Relaxed structures from a DFT study of interstitial Au in CeO2 (Fm-3m)

They can include metastable forms and reference structures, such as a clean host or a free molecule. Learned potentials proposed many of the starting structures, and made any amorphous part.

A periodic cell (AuCe20O40, charge +3), relaxed in r2SCAN:
61
Lattice="-2.7188 5.4377 8.1565 8.1565 5.4377 2.7188 -8.1565 5.4377 -2.7188" pbc="T T T"
O -6.79 6.802 -1.402
Ce -2.719 2.718 -0.003
Ce -5.411 5.418 0.005
Ce -0.015 5.449 -0.003
Ce -2.718 8.155 -0.003
O -4.062 4.03 1.337
O -1.323 4.066 1.282
O -6.636 6.608 1.348
O -1.325 6.782 1.333
O 1.352 6.78 1.334
O 1.366 4.093 1.379
O 4.044 4.091 1.381
O -3.993 6.771 1.355
O 4.042 6.807 1.431
O -4.121 9.485 1.373
O -1.399 9.506 1.358
O 1.353 9.509 1.397
Ce 0.008 2.709 2.496
Ce -2.7 5.425 2.697
Ce 2.732 5.424 2.717
Ce -5.25 8.02 2.733
Au -8.157 8.157 2.715
Ce -0.029 8.156 2.693
Ce -2.758 10.833 2.687
O -1.484 4.234 4.027
O 1.351 6.696 4.049
O -7.011 9.296 3.964
O 4.073 6.739 4.084
O -4.001 6.793 4.093
O 6.765 6.778 4.112
O -1.358 6.922 4.076
O 1.367 9.383 4.086
O -4.136 9.516 4.079
O -1.378 9.611 4.067
O -9.676 9.706 4.085
O -4.019 12.233 4.072
O 1.17 3.843 4.181
O -1.144 12.453 4.186
Ce -0.118 5.64 5.433
Ce 2.739 8.095 5.408
Ce 0.117 10.672 5.436
Ce -2.904 13.728 5.417
Ce -2.739 8.218 5.462
Ce -5.398 10.916 5.464
O -1.168 12.471 6.687
O 1.377 6.7 6.802
O -4.094 6.843 6.813
O -1.366 6.931 6.783
O 1.357 9.389 6.795
O -6.766 9.533 6.757
O 4.003 9.518 6.777
O -4.073 9.572 6.785
O -1.351 9.617 6.821
O 1.483 12.077 6.842
O -6.757 12.243 6.793
O -4.034 12.264 6.778
Ce -2.746 5.456 8.146
Ce 0.029 8.156 8.178
Ce 2.701 10.885 8.173
Ce -0.01 13.601 8.373
O 3.994 9.54 9.515

A periodic cell (AuCe20O40, charge +1), relaxed in r2SCAN:
61
Lattice="-2.7188 5.4377 8.1565 8.1565 5.4377 2.7188 -8.1565 5.4377 -2.7188" pbc="T T T"
O -6.798 6.798 -1.393
O -4.091 6.794 -1.353
O -4.089 4.07 -1.327
Ce -2.717 2.717 -0.003
Ce -5.434 5.452 0.02
Ce -2.721 8.155 -0.001
O -1.345 4.071 1.319
O 1.358 4.075 1.323
O -6.751 6.762 1.324
O -1.347 6.795 1.346
O -1.345 9.516 1.346
O -4.066 4.077 1.369
O 4.063 4.077 1.368
O -4.04 6.8 1.37
O 1.361 6.798 1.39
O 4.064 6.8 1.395
O -4.037 9.509 1.371
O 1.363 9.513 1.39
Ce 0.013 2.717 2.55
Ce -2.693 5.421 2.714
Ce 2.723 5.419 2.74
Au -8.169 8.164 2.715
Ce -5.277 8.153 2.724
Ce -0.017 8.157 2.7
Ce -2.695 10.89 2.715
O -1.389 4.112 4.032
O 1.409 4.109 4.037
O 6.811 6.801 4.038
O -1.39 12.203 4.033
O -4.045 6.797 4.072
O -1.348 6.819 4.074
O 1.362 6.818 4.086
O 4.09 6.795 4.09
O -9.569 9.546 4.115
O -6.772 9.548 4.113
O -4.052 9.513 4.075
O -1.351 9.496 4.073
O 1.361 9.494 4.086
O -4.109 12.235 4.078
Ce 0.001 5.602 5.434
Ce -2.735 8.157 5.45
Ce 2.736 8.157 5.417
Ce 0.001 10.716 5.435
Ce -5.464 10.856 5.437
Ce -2.89 13.593 5.427
O -4.089 6.796 6.78
O -1.359 6.818 6.783
O 1.351 6.818 6.795
O -4.088 9.516 6.781
O -1.36 9.494 6.783
O 1.35 9.496 6.796
O 4.049 9.513 6.796
O -4.116 12.238 6.781
O -1.398 12.199 6.831
O 1.398 12.204 6.835
Ce -2.719 10.891 8.13
Ce 0.017 8.157 8.169
Ce 2.695 10.892 8.156
Ce -0.01 13.592 8.32
O 4.036 9.509 9.499
Ce 5.435 10.858 10.848

A periodic cell (AuCe20O40, charge -1), relaxed in r2SCAN:
61
Lattice="-2.7188 5.4377 8.1565 8.1565 5.4377 2.7188 -8.1565 5.4377 -2.7188" pbc="T T T"
O -6.8 6.8 -1.4
O -4.094 6.8 -1.357
O -4.083 4.068 -1.319
Ce -2.718 2.717 -0.004
Ce -5.433 5.447 0.015
Ce -2.721 8.155 -0.001
O -1.352 4.068 1.312
O 1.356 4.072 1.317
O -6.724 6.734 1.295
O -1.344 6.801 1.35
O -4.071 4.072 1.372
O 4.062 4.071 1.363
O -4.036 6.803 1.363
O 1.363 6.801 1.397
O 4.072 6.803 1.4
O -4.034 9.506 1.363
O -1.343 9.51 1.35
O 1.364 9.51 1.396
Ce 0.01 2.717 2.579
Ce -2.698 5.427 2.713
Ce 2.723 5.425 2.735
Au -8.17 8.164 2.715
Ce -5.305 8.154 2.725
Ce -0.009 8.156 2.706
Ce -2.701 10.883 2.713
O -1.423 4.138 4.001
O 1.433 4.136 4.011
O 6.803 6.803 4.032
O -1.422 12.171 4.002
O -4.037 6.8 4.071
O -1.343 6.825 4.074
O 1.362 6.824 4.091
O 4.085 6.801 4.092
O -4.041 9.51 4.072
O -1.344 9.489 4.073
O 1.361 9.488 4.091
O -9.59 9.573 4.142
O -6.736 9.58 4.145
O -4.118 12.238 4.079
Ce 0.002 5.572 5.435
Ce -2.729 8.156 5.442
Ce 2.729 8.157 5.426
Ce 0 10.746 5.434
Ce -5.457 10.862 5.438
Ce -2.861 13.593 5.427
O -4.084 6.801 6.777
O -1.36 6.823 6.779
O 1.345 6.827 6.795
O -4.083 9.51 6.778
O -1.36 9.488 6.778
O 1.344 9.492 6.796
O 4.039 9.51 6.798
O -4.121 12.241 6.788
O -1.427 12.17 6.86
O 1.429 12.178 6.864
Ce -2.72 10.884 8.135
Ce 0.008 8.157 8.163
Ce 2.7 10.886 8.157
Ce -0.006 13.592 8.292
O 4.033 9.507 9.507
Ce 5.435 10.864 10.854

A periodic cell (AuCe20O40, atomic moments summing to 0.9 μB), relaxed in r2SCAN with forces of up to 0.11 eV/Å left:
61
Lattice="-2.7188 5.4377 8.1565 8.1565 5.4377 2.7188 -8.1565 5.4377 -2.7188" pbc="T T T"
O -6.798 6.797 -1.397
O -4.093 6.798 -1.354
O -4.083 4.072 -1.321
Ce -2.718 2.718 -0.003
Ce -5.434 5.449 0.017
Ce -2.719 8.156 -0.003
O -1.353 4.073 1.315
O 1.358 4.076 1.32
O -6.738 6.75 1.311
O -1.345 6.799 1.348
O -1.344 9.512 1.348
O -4.07 4.075 1.371
O 4.063 4.075 1.365
O -4.037 6.801 1.362
O 1.361 6.797 1.393
O 4.072 6.801 1.398
O -4.036 9.51 1.363
O 1.361 9.514 1.392
Ce 0.01 2.718 2.56
Ce -2.698 5.424 2.713
Ce 2.722 5.424 2.737
Au -8.163 8.159 2.715
Ce -5.284 8.156 2.725
Ce -0.011 8.156 2.7
Ce -2.698 10.887 2.713
O -1.405 4.123 4.017
O 1.419 4.122 4.028
O 6.804 6.801 4.034
O -1.405 12.187 4.018
O -4.043 6.797 4.074
O -1.347 6.822 4.072
O 1.363 6.822 4.088
O 4.087 6.799 4.09
O -4.043 9.514 4.075
O -1.348 9.489 4.072
O 1.363 9.489 4.087
O -9.575 9.56 4.123
O -6.752 9.561 4.132
O -4.113 12.235 4.076
Ce 0.001 5.587 5.435
Ce -2.735 8.156 5.446
Ce 2.736 8.156 5.423
Ce 0 10.727 5.435
Ce -5.458 10.861 5.437
Ce -2.877 13.593 5.426
O -4.086 6.799 6.779
O -1.362 6.822 6.782
O 1.348 6.823 6.797
O -4.086 9.512 6.779
O -1.362 9.489 6.782
O 1.348 9.49 6.797
O 4.043 9.514 6.796
O -4.12 12.239 6.788
O -1.416 12.187 6.842
O 1.407 12.19 6.852
Ce -2.721 10.887 8.133
Ce 0.012 8.156 8.17
Ce 2.699 10.888 8.156
Ce -0.009 13.592 8.309
O 4.036 9.51 9.506
Ce 5.435 10.862 10.852

A periodic cell (AuCe20O40, charge +2, atomic moments summing to 0.9 μB), relaxed in r2SCAN with forces of up to 0.11 eV/Å left:
61
Lattice="-2.7188 5.4377 8.1565 8.1565 5.4377 2.7188 -8.1565 5.4377 -2.7188" pbc="T T T"
O -6.792 6.799 -1.406
O -4.082 6.781 -1.357
Ce -2.719 2.718 -0.003
Ce -5.427 5.435 0.007
Ce -2.718 8.156 -0.004
O -4.063 4.057 1.346
O -1.341 4.076 1.317
O 1.37 4.082 1.29
O -6.677 6.758 1.308
O -1.341 6.803 1.343
O 4.059 4.071 1.37
O -4.011 6.779 1.359
O 1.348 6.791 1.423
O 4.06 6.798 1.395
O -4.022 9.503 1.381
O -1.356 9.53 1.352
O 1.355 9.512 1.4
Ce 0.06 2.755 2.534
Ce -2.691 5.428 2.709
Ce 2.724 5.416 2.734
Ce -5.261 8.111 2.684
Au -8.156 8.156 2.716
Ce -0.024 8.174 2.705
Ce -2.714 10.876 2.701
O -6.953 9.366 3.934
O 1.416 4.096 3.975
O -1.369 4.179 4.048
O -4.055 6.796 4.075
O 1.351 6.822 4.096
O 4.094 6.773 4.095
O 6.801 6.804 4.11
O -1.369 6.877 4.064
O -4.122 9.523 4.073
O 1.361 9.483 4.1
O -9.635 9.554 4.124
O -1.384 9.578 4.067
O -4.035 12.226 4.078
O -1.203 12.383 4.217
Ce -0.038 5.623 5.4
Ce 2.75 8.137 5.416
Ce -5.442 10.873 5.45
Ce -2.749 8.174 5.453
Ce 0.039 10.689 5.47
Ce -2.896 13.639 5.467
O 1.385 6.733 6.803
O -4.093 6.816 6.805
O -1.36 6.829 6.77
O 1.37 9.435 6.805
O -6.8 9.508 6.759
O -4.093 9.538 6.775
O -1.351 9.489 6.774
O 4.055 9.515 6.794
O 1.37 12.133 6.821
O -4.134 12.245 6.769
O -1.416 12.215 6.895
Ce -2.724 10.896 8.136
Ce 0.025 8.137 8.165
Ce 2.692 10.883 8.161
Ce -0.06 13.556 8.336
O 4.012 9.532 9.511
Ce 5.427 10.876 10.862

A periodic cell (AuCe20O40, charge +4, atomic moments summing to 0.9 μB), relaxed in r2SCAN with forces of up to 0.18 eV/Å left:
61
Lattice="-2.7188 5.4377 8.1565 8.1565 5.4377 2.7188 -8.1565 5.4377 -2.7188" pbc="T T T"
O -6.778 6.803 -1.421
Ce -2.719 2.717 -0.003
Ce -5.409 5.426 -0.002
Ce -0.016 5.437 0.013
Ce -2.719 8.155 -0.003
O -4.052 4.039 1.347
O -1.329 4.058 1.325
O -6.637 6.617 1.293
O 1.343 6.786 1.331
O 1.376 4.089 1.382
O 4.053 4.112 1.362
O -3.976 6.764 1.373
O -1.334 6.762 1.351
O 4.048 6.816 1.388
O -4.128 9.49 1.355
O -1.407 9.489 1.353
O 1.341 9.509 1.416
O -6.954 9.268 1.47
Ce 0.042 2.682 2.492
Ce -2.7 5.412 2.7
Ce 2.736 5.437 2.7
Ce 8.128 5.447 2.715
Ce -5.228 8.05 2.711
Ce -0.035 8.143 2.689
Au -8.156 8.156 2.716
Ce -2.758 10.838 2.679
O -7.029 9.343 3.962
O -1.394 4.134 4.125
O 1.355 6.692 4.055
O -4.04 6.782 4.092
O 4.077 6.752 4.072
O 6.773 6.771 4.116
O -1.38 6.87 4.068
O 1.366 9.373 4.094
O -4.142 9.519 4.08
O -1.389 9.584 4.057
O -9.676 9.694 4.138
O -4.014 12.23 4.071
O -1.128 12.407 4.189
Ce 2.756 8.105 5.407
Ce 0.09 10.647 5.407
Ce -2.928 13.699 5.439
Ce -0.09 5.664 5.463
Ce -2.756 8.206 5.463
Ce -5.399 10.91 5.472
O 1.394 12.178 6.744
O -1.202 12.482 6.68
O 1.389 6.727 6.813
O -4.105 6.833 6.804
O -1.366 6.938 6.776
O 1.381 9.441 6.801
O -6.772 9.54 6.753
O 4.041 9.53 6.778
O -4.077 9.558 6.798
O -1.354 9.619 6.814
O -6.749 12.259 6.797
O -4.027 12.258 6.795
Ce 0.035 8.169 8.181
Ce 2.699 10.9 8.169
Ce -0.041 13.63 8.377
O 3.976 9.547 9.496

A periodic cell (AuCe20O40, charge +5), relaxed in r2SCAN:
61
Lattice="-2.7188 5.4377 8.1565 8.1565 5.4377 2.7188 -8.1565 5.4377 -2.7188" pbc="T T T"
O -6.771 6.793 -1.462
Ce -2.734 2.714 -0.001
Ce -5.419 5.428 -0.004
Ce -0.038 5.409 0.027
Ce -2.734 8.152 -0.001
O -6.666 6.619 1.231
O 1.317 6.783 1.33
O -4.126 9.517 1.349
O -1.341 4.049 1.384
O -4.06 4.052 1.35
O 1.369 4.084 1.383
O 4.045 4.126 1.364
O -1.358 6.74 1.352
O -3.982 6.766 1.378
O -1.428 9.48 1.356
O -6.926 9.231 1.476
O 1.301 9.513 1.454
Ce 0.07 2.628 2.475
Ce -2.725 5.412 2.685
Ce 8.103 5.44 2.717
Ce 2.725 5.457 2.686
Ce -5.223 8.077 2.669
Ce -0.071 8.113 2.697
Au -8.174 8.153 2.717
Ce -2.769 10.833 2.676
O -7.074 9.392 3.947
O 4.067 6.766 4.05
O 1.334 6.686 4.059
O -4.134 6.772 4.09
O -1.438 6.78 4.066
O 6.763 6.756 4.118
O 1.346 9.349 4.101
O -4.16 9.517 4.077
O -1.417 9.528 4.054
O -4.028 12.225 4.075
O -9.683 9.686 4.199
O -1.115 12.351 4.203
O -1.239 3.951 4.314
Ce 2.754 8.116 5.404
Ce 0.056 10.61 5.368
Ce -0.087 5.696 5.501
Ce -2.784 8.188 5.467
Ce -5.421 10.91 5.475
Ce -2.966 13.666 5.481
O 1.207 12.353 6.555
O -1.263 12.509 6.674
O -4.13 6.816 6.799
O 1.385 6.779 6.816
O -1.377 6.956 6.769
O -6.796 9.547 6.752
O -4.099 9.537 6.82
O 1.405 9.525 6.803
O 4.101 9.534 6.78
O -1.366 9.62 6.809
O -4.06 12.226 6.801
O -6.759 12.265 6.796
Ce 0.038 8.193 8.173
Ce 2.692 10.891 8.185
Ce -0.104 13.676 8.391
O 3.948 9.538 9.492
O 1.307 12.258 9.484

A periodic cell (AuCe20O40, charge +2, atomic moments summing to 0.9 μB), relaxed in r2SCAN with forces of up to 0.29 eV/Å left:
61
Lattice="-2.7188 5.4377 8.1565 8.1565 5.4377 2.7188 -8.1565 5.4377 -2.7188" pbc="T T T"
O -4.136 6.77 -1.374
O -6.871 6.798 -1.307
Ce -2.766 2.7 -0.039
Ce -5.483 5.443 -0.019
Ce -0.027 5.436 -0.003
Ce -2.779 8.151 -0.03
Ce -0.056 10.882 0.185
O -4.093 4.088 1.277
O -1.396 4.072 1.342
O 3.967 4.07 1.341
O -4.139 6.806 1.345
O -1.397 6.796 1.301
O 1.333 6.798 1.34
O -4.14 9.514 1.344
O 1.329 9.509 1.339
O 1.284 4.082 1.368
O -6.836 6.842 1.363
O -1.407 9.523 1.38
Ce -2.752 5.449 2.515
Ce -0.043 2.745 2.723
Ce 2.679 5.44 2.71
Ce -5.475 8.162 2.702
Ce -0.029 8.168 2.721
Ce -2.784 10.876 2.675
O 4.069 6.806 4.035
O -1.278 6.928 4.026
O -9.667 9.641 4.028
O 1.303 4.099 4.083
O -1.495 4.199 4.105
O -4.018 6.694 4.096
O 1.386 6.813 4.059
O 6.746 6.822 4.066
O -6.865 9.516 4.056
O -4.126 9.471 4.056
O -1.399 9.608 4.073
O 1.334 9.552 4.056
O -4.115 12.149 4.056
O -1.406 12.287 4.051
Au -2.762 5.44 5.417
Ce 0.134 5.531 5.433
Ce 2.694 8.165 5.405
Ce -2.689 8.336 5.42
Ce -5.504 10.833 5.44
Ce -0.023 10.914 5.397
Ce -2.838 13.407 5.418
O -4.037 6.668 6.74
O 3.927 9.407 6.724
O 1.374 6.799 6.793
O -1.31 6.925 6.837
O -6.849 9.482 6.763
O -4.122 9.455 6.788
O 1.253 9.519 6.773
O -1.413 9.613 6.781
O -4.13 12.139 6.765
O 1.338 12.241 6.781
O -1.397 12.292 6.786
Ce 2.492 10.797 8.125
Ce -0.044 13.601 8.142
Ce -0.07 8.15 8.154
O 3.913 9.377 9.528
O 1.319 12.222 9.476

A periodic cell (AuCe20O40, charge +2, atomic moments summing to 0.9 μB), relaxed in r2SCAN with forces of up to 0.16 eV/Å left:
61
Lattice="-2.7188 5.4377 8.1565 8.1565 5.4377 2.7188 -8.1565 5.4377 -2.7188" pbc="T T T"
O -6.794 6.83 -1.377
Ce -0.026 0.036 0
Ce -2.724 2.712 -0.013
Ce -5.418 5.427 0.001
Ce -0.178 5.509 -0.022
Ce -2.747 8.161 0.001
O -4.066 4.063 1.336
O -1.369 4.093 1.315
O 1.414 4.163 1.336
O -6.8 6.805 1.312
O -1.432 6.805 1.34
O -1.375 9.542 1.346
O 1.353 9.592 1.328
O 4.151 3.95 1.419
O -4.114 6.785 1.367
O 1.223 6.91 1.376
O -4.111 9.507 1.415
Ce 0.004 2.746 2.67
Ce -2.722 5.43 2.705
Ce -5.442 8.116 2.728
Ce -0.016 8.158 2.692
Ce -2.725 10.865 2.695
Ce 2.701 5.413 2.892
O -1.325 4.07 4.036
O 4.091 6.79 4.038
O 6.793 6.831 4.038
O 1.355 9.521 4.032
O -4.069 12.198 4.049
O -1.334 12.226 3.989
O 1.354 4.058 4.081
O -4.07 6.774 4.084
O -1.372 6.795 4.058
O 1.356 6.784 4.098
O -6.806 9.461 4.057
O -4.077 9.473 4.086
O -1.377 9.511 4.071
O -9.516 9.617 4.059
Ce 0.01 10.886 5.22
Ce -0.026 5.44 5.401
Ce -2.718 8.145 5.411
Ce 2.731 8.143 5.43
Ce -5.419 10.831 5.398
Ce -2.697 13.583 5.405
O -1.443 12.37 6.717
O 1.359 6.696 6.79
O -4.116 6.794 6.781
O -1.38 6.863 6.771
O -6.789 9.449 6.782
O 1.493 9.371 6.769
O -4.046 9.503 6.783
O 4.153 9.496 6.774
O -1.22 9.661 6.845
O -6.802 12.138 6.782
O 1.309 12.116 6.766
O -4.133 12.222 6.774
Ce 0.069 7.966 8.143
Ce 2.896 10.786 8.141
Au 0.005 10.87 8.135
Ce -0.077 13.775 8.127
O 1.22 12.089 9.419
O 4.126 9.505 9.502

A periodic cell (AuCe20O40, charge +1), relaxed in r2SCAN with forces of up to 0.28 eV/Å left:
61
Lattice="-2.7188 5.4377 8.1565 8.1565 5.4377 2.7188 -8.1565 5.4377 -2.7188" pbc="T T T"
O -6.818 6.822 -1.421
O -4.105 4.086 -1.314
Ce -5.485 5.5 -0.144
Ce -2.737 2.747 0.026
Ce -0.017 5.447 0.006
Ce -2.733 8.161 0.036
O -6.874 6.875 1.231
O 1.369 6.827 1.346
O -4.027 6.95 1.326
O 1.373 9.544 1.31
O -1.407 4.105 1.37
O 1.335 4.109 1.356
O 4.064 4.098 1.403
O -1.322 6.805 1.383
O -1.362 9.541 1.389
O -4.087 9.625 1.366
O -4.205 4.222 1.487
Ce -0.008 2.734 2.721
Ce 8.145 5.448 2.73
Ce 2.686 5.473 2.706
Ce 0.007 8.188 2.721
Ce -5.416 8.335 2.679
Ce -2.729 10.914 2.704
Ce -2.574 5.493 2.777
O 1.221 9.49 4.005
O -1.336 4.102 4.081
O 1.371 4.126 4.088
O -1.309 6.814 4.089
O 1.364 6.784 4.094
O 6.782 6.83 4.091
O 4.064 6.877 4.068
O -9.529 9.512 4.081
O -6.818 9.463 4.103
O -1.446 9.531 4.078
O -4.12 9.558 4.074
O -4.122 12.217 4.086
O -1.419 12.239 4.089
O -3.979 6.855 4.165
Ce -2.756 8.153 5.45
Ce -0.177 10.848 5.394
Ce -0.026 5.429 5.46
Ce 2.661 8.008 5.481
Ce -5.442 10.867 5.471
Au 2.697 10.892 5.451
Ce -2.74 13.611 5.454
O 1.445 12.13 6.691
O 1.335 6.715 6.804
O -1.391 6.797 6.783
O 1.275 9.388 6.848
O -4.122 9.51 6.822
O -1.425 9.533 6.787
O -6.82 12.24 6.771
O -4.084 12.23 6.815
O -1.347 12.235 6.803
O -4.123 6.795 6.867
O 4.12 9.469 6.944
Ce -0.021 8.172 8.137
Ce -0.02 13.597 8.151
Ce 2.726 10.845 8.331
O 1.348 12.255 9.491
O 4.062 9.52 9.594

A periodic cell (AuCe20O40, charge +1), relaxed in r2SCAN with forces of up to 0.11 eV/Å left:
61
Lattice="-2.7188 5.4377 8.1565 8.1565 5.4377 2.7188 -8.1565 5.4377 -2.7188" pbc="T T T"
O -6.797 6.804 -1.406
Ce -2.718 2.718 -0.003
Ce -5.428 5.436 0.006
Ce -2.719 8.156 -0.003
O -4.068 4.057 1.348
O -1.343 4.072 1.309
O 1.366 4.077 1.288
O -6.662 6.739 1.297
O -1.338 6.811 1.342
O 4.058 4.063 1.37
O -4.013 6.789 1.352
O 1.354 6.797 1.424
O 4.062 6.802 1.404
O -4.019 9.503 1.384
O -1.352 9.533 1.36
O 1.36 9.507 1.4
Ce 0.051 2.756 2.551
Ce -2.695 5.436 2.706
Ce 2.725 5.42 2.732
Ce -5.276 8.113 2.687
Au -8.157 8.156 2.716
Ce -0.016 8.175 2.71
Ce -2.704 10.888 2.714
O 1.434 4.117 3.953
O -1.402 4.22 4.011
O -6.915 9.383 3.965
O -4.045 6.803 4.071
O 1.351 6.823 4.101
O 4.095 6.779 4.101
O 6.8 6.808 4.103
O -1.357 6.887 4.07
O -4.108 9.521 4.069
O 1.358 9.484 4.105
O -9.651 9.572 4.135
O -1.375 9.579 4.071
O -4.047 12.228 4.082
O -1.241 12.366 4.186
Ce -0.037 5.596 5.397
Ce 2.742 8.136 5.422
Ce -2.742 8.176 5.448
Ce -5.452 10.861 5.437
Ce 0.038 10.716 5.472
Ce -2.88 13.636 5.464
O 1.375 6.733 6.799
O -4.088 6.816 6.803
O -1.357 6.827 6.764
O 1.357 9.425 6.799
O -6.8 9.503 6.767
O -4.094 9.532 6.769
O -1.35 9.488 6.769
O 4.046 9.508 6.798
O -6.804 12.217 6.791
O -4.137 12.246 6.766
O 1.402 12.092 6.858
O -1.434 12.194 6.917
Ce -2.725 10.891 8.137
Ce 0.016 8.137 8.16
Ce 2.696 10.875 8.163
Ce -0.05 13.555 8.318
O 4.013 9.523 9.517
Ce 5.428 10.876 10.864

A periodic cell (AuCe20O40, charge +2, atomic moments summing to 0.9 μB), relaxed in r2SCAN with forces of up to 0.12 eV/Å left:
61
Lattice="-2.7188 5.4377 8.1565 8.1565 5.4377 2.7188 -8.1565 5.4377 -2.7188" pbc="T T T"
O -6.795 6.793 -1.36
O -4.093 6.761 -1.356
Ce -2.719 2.718 -0.003
Ce -5.437 5.436 0.006
Ce -2.719 8.155 -0.004
O -4.076 4.073 1.339
O -1.352 4.085 1.292
O 1.37 4.077 1.29
O -4.063 6.787 1.345
O -1.358 6.824 1.34
O 4.077 4.051 1.373
O 1.349 6.796 1.423
O 4.072 6.788 1.421
O -6.782 6.869 1.421
O -4.012 9.508 1.388
O 1.357 9.519 1.355
O -1.345 9.55 1.35
Ce 0.028 2.793 2.537
Ce -2.7 5.442 2.7
Ce 2.73 5.423 2.736
Ce -5.254 8.138 2.714
Au -8.156 8.156 2.716
Ce -0.023 8.194 2.7
Ce -2.705 10.892 2.71
O -6.888 9.357 3.948
O -1.385 4.22 3.971
O 1.414 4.175 3.968
O -9.531 9.443 4.011
O -4.042 6.801 4.076
O 4.102 6.784 4.103
O 6.814 6.809 4.096
O -1.352 6.897 4.069
O 1.358 6.87 4.086
O -4.097 9.526 4.077
O 1.363 9.544 4.082
O -1.378 9.585 4.075
O -4.06 12.223 4.073
O -1.268 12.393 4.202
Ce -0.013 5.618 5.362
Ce 2.745 8.148 5.413
Ce -5.452 10.858 5.441
Ce -2.903 13.611 5.437
Ce -2.744 8.164 5.456
Ce 0.013 10.693 5.507
O 1.378 6.726 6.794
O -4.08 6.801 6.812
O -1.362 6.767 6.788
O -1.358 9.441 6.783
O 1.352 9.415 6.801
O -6.813 9.503 6.774
O -4.102 9.527 6.766
O 4.042 9.511 6.794
O -4.144 12.241 6.762
O -1.414 12.137 6.901
O 1.386 12.091 6.899
Ce -2.719 5.438 8.145
Ce -2.73 10.889 8.134
Ce 0.023 8.117 8.169
Ce 2.7 10.869 8.169
Ce -0.028 13.518 8.333
O 4.063 9.525 9.525

A periodic cell (AuCe39O78, charge +3), relaxed in r2SCAN:
118
Lattice="-8.1565 5.4377 8.1565 -8.1565 -8.1565 5.4377 8.1565 5.4377 8.1565" pbc="T T T"
O -1.354 -1.377 1.355
Ce -2.688 -0.041 2.709
O -4.075 -4.159 4.07
O -4.05 -1.484 4.083
O -1.332 -1.395 4.078
O -3.904 1.176 4.053
O -1.243 1.329 4.078
O 1.418 1.36 4.071
Ce -2.683 -2.783 5.438
Ce -5.299 -0.207 5.444
Ce 0.067 -0.04 5.435
Ce -2.51 2.576 5.439
Au -5.438 2.719 5.438
Ce 2.719 2.719 5.438
Ce -5.437 -5.415 5.453
O -6.584 1.583 6.693
O -4.296 3.863 6.692
O -6.793 -6.779 6.799
O -4.078 -4.116 6.801
O -6.791 -4.046 6.798
O -4.053 -1.469 6.801
O -1.337 -1.383 6.788
O -6.779 -1.29 6.817
O -3.913 1.196 6.847
O -1.244 1.329 6.799
O 1.419 1.353 6.798
O -1.429 4.049 6.812
O 1.314 4.073 6.796
O 4.019 4.078 6.804
Ce -8.133 -5.431 8.139
Ce 2.709 5.405 8.139
Ce -5.453 -2.737 8.187
Ce -8.187 -0.023 8.192
Ce -2.694 -0.027 8.173
Ce 0.025 2.717 8.175
Ce -5.435 2.719 8.395
O -9.585 -4.102 9.509
O -6.846 -4.08 9.523
O -4.138 -4.071 9.515
O -9.528 -1.372 9.496
O -6.839 -1.369 9.534
O -4.118 -1.347 9.518
O -1.382 -1.336 9.525
O -9.533 1.328 9.518
O -6.829 1.335 9.481
O -1.372 1.393 9.527
O 1.358 1.397 9.512
O -4.047 4.099 9.493
O -1.341 4.104 9.538
O 1.353 4.084 9.522
O 4.074 4.06 9.514
O -4.099 1.38 9.596
O -6.779 4.072 9.571
Ce -8.172 -2.732 10.878
Ce -2.786 -2.679 10.877
Ce -10.89 -0.023 10.869
Ce -5.455 -0.021 10.906
Ce -0.037 0.064 10.875
Ce -8.179 2.712 10.892
Ce -2.702 2.729 10.906
Ce 2.718 2.696 10.86
Ce -0.021 5.415 10.852
Ce -5.428 5.471 10.893
O -12.262 -1.442 12.236
O -9.541 -1.385 12.225
O -6.82 -1.374 12.249
O -4.104 -1.355 12.224
O -1.387 -1.323 12.235
O 1.331 -1.235 12.23
O -9.52 1.322 12.223
O -6.804 1.356 12.195
O -1.356 1.397 12.246
O 1.355 1.44 12.243
O -6.772 4.074 12.245
O -4.057 4.093 12.22
O -1.335 4.103 12.244
O 1.386 4.16 12.233
O -4.033 6.802 12.235
O -1.29 6.826 12.219
O -4.073 1.362 12.274
O 1.577 7.013 12.34
Ce -10.855 -2.696 13.616
Ce -0.031 -2.678 13.604
Ce -8.175 -0.01 13.564
Ce -2.696 0.008 13.578
Ce -5.421 2.74 13.563
Ce 0.014 2.742 13.6
Ce -2.704 5.451 13.591
Ce -0.209 8.299 13.593
O -12.229 -1.366 14.946
O -9.535 -1.386 14.931
O -4.096 -1.353 14.898
O -9.504 1.326 14.943
O -6.776 1.339 14.873
O -4.037 4.088 14.935
O -4.029 6.8 14.946
O -6.829 -1.38 14.976
O -1.365 -1.341 14.958
O -4.047 1.384 14.988
O -1.343 1.391 14.952
O -6.758 4.066 14.951
O -1.347 4.091 14.973
O -1.29 6.821 14.96
O -1.477 9.546 14.954
O 1.185 9.7 14.978
Ce -5.441 0 16.074
Ce -10.9 0.002 16.295
Ce -8.181 2.746 16.297
Ce -2.688 2.741 16.277
Ce -5.423 5.456 16.282
Ce -2.742 8.151 16.33
O -6.962 1.523 17.622
O -9.632 1.39 17.671
O -4.096 4.009 17.652
O -6.823 4.188 17.668
O -4.084 6.765 17.671
O -4.291 1.137 17.776
Ce -5.577 2.926 19.024
